Calculated properties

We ran HSE06+D3 on hexagonal WC (P-6m2) and found that its bulk modulus is 449 GPa. As measured, it has a bulk modulus of 384 GPa (WC-type (Bh), given as compressive modulus).
When hexagonal La2O3 (P-3m1) is calculated with revTPSS, the bulk modulus is 118 GPa. Measurements on it find a bulk modulus of 113 GPa (A-type hexagonal).
When cobalt triantimonide (Im-3) is calculated with r2SCAN meta-GGA, the bulk modulus is 92 GPa. In experiments on it, the bulk modulus is 81 GPa (skutterudite).
When hedenbergite (FeCaSi2O6) is calculated with revPBE+D3, the bulk modulus is 117 GPa. Experimentally, FeCaSi2O6 (C2/c) has a bulk modulus of 119 GPa (hedenbergite, powder, isothermal, pressure derivative assumed 4, static compression).
When ilmenite-type magnesium metasilicate is calculated with rVV10, the bulk modulus is 190 GPa. Experiment gives MgSiO3 (R-3) a bulk modulus of 212 GPa (ilmenite, adiabatic).
We ran r2SCAN+D4 on TmZn (Pm-3m) and found that its bulk modulus is 74 GPa. When it is measured, the bulk modulus is 70.7 GPa (300 K).
When dicalcium ferrite (Pnma) is calculated with vdW-DF-cx, the bulk modulus is 129 GPa.
When cesium manganese tribromide (P63/mmc) is calculated with rVV10, the bulk modulus is 20 GPa.
When calcite-type cadmium carbonate is calculated with PBEsol, Reuss's bound at 300 K, on the crystal relaxed again in that, the bulk modulus is 91 GPa. As measured, it has a bulk modulus of 97 GPa (calcite structure, powder, 300 K, high-pressure energy-dispersive XRD).
When fluorite CdF2 (Fm-3m) is calculated with PBE+D3, the bulk modulus is 99 GPa. In experiments on it, the bulk modulus is 100.56 GPa (fluorite, 295 K, isothermal, ultrasonic pulse).
When sellaite (magnesium fluoride) is calculated with PBE+D3, the bulk modulus is 97 GPa. In experiments on it, the bulk modulus is 99.63 GPa (rutile, single crystal, 298 K, isothermal, Hill average from single-crystal constants, ultrasonic pulse).
When karrooite (MgTi2O5) (Cmcm) is calculated with DFT (PBE), the bulk modulus is 161 GPa. Experiment gives MgTi2O5 (Cmcm) a bulk modulus of 167 GPa (single crystal, high-pressure single-crystal X-ray diffraction to 8 GPa).